Simulation summary

Q: What does r2SCAN+rVV10 give for As<sub>2</sub>Te<sub>2</sub>S (No. 166)?
A: The volume is 25.6 Å³/atom.

Task: estimate the r2SCAN result for Ba2GaVN4 (Cmc21).
Answer: volume 16.7 Å³/atom

Q: What does PBEsol give for Al<sub>3</sub>CdAg<sub>4</sub> (No. 156)?
A: The volume is 16.8 Å³/atom.

Task: estimate the r2SCAN+rVV10 result for IrBiSe (No. 61).
Answer: volume 21.5 Å³/atom

Task: estimate the r2SCAN result for Al<sub>4</sub>HgMg<sub>9</sub>Se<sub>16</sub> (No. 164).
Answer: volume 22.6 Å³/atom

Task: estimate the r2SCAN result for BaCu13 (Fm-3c).
Answer: volume 13.9 Å³/atom

Q: What does r2SCAN give for Cu<sub>4</sub>Ru<sub>2</sub>Ba<sub>2</sub>P<sub>5</sub> (No. 107)?
A: The volume is 18.3 Å³/atom.

Q: What does HSE06 give for PbCa<sub>4</sub>O<sub>5</sub> (No. 12)?
A: The volume is 14.6 Å³/atom.

When ScP (Fm-3m) is measured, the volume is 18.74 Å³/atom (diffraction).
Q: What does HSE06+D3 give for zincblende ScP?
A: The volume is 24.9 Å³/atom.

Task: estimate the r2SCAN result for Cu3Te (Pmmn).
Answer: volume 17.1 Å³/atom

Q: What does r2SCAN give for Sr<sub>3</sub>KGeSe<sub>3</sub> (No. 111) (non-spin-polarized)?
A: The volume is 31.6 Å³/atom.

Task: estimate the r2SCAN+rVV10 result for In<sub>4</sub>HgMgSe<sub>8</sub> (No. 160).
Answer: volume 26.0 Å³/atom

In experiments on V2Zn2O7 (C2/m), the volume is 12.71 Å³/atom (diffraction).
Q: What does r2SCAN+rVV10 give for α-V<sub>2</sub>Zn<sub>2</sub>O<sub>7</sub>?
A: The volume is 12.8 Å³/atom.

Task: estimate the r2SCAN result for Nb<sub>3</sub>ScC<sub>3</sub> (No. 221).
Answer: volume 12.8 Å³/atom

When AgSbO3 (Fd-3m) is measured, the volume is 13.44 Å³/atom (298 K, diffraction).
Q: What does SCAN give for AgSbO<sub>3</sub> (No. 51)?
A: The volume is 13.0 Å³/atom.

Q: What does r2SCAN give for In<sub>2</sub>K<sub>4</sub>O<sub>5</sub> (No. 14)?
A: The volume is 18.8 Å³/atom.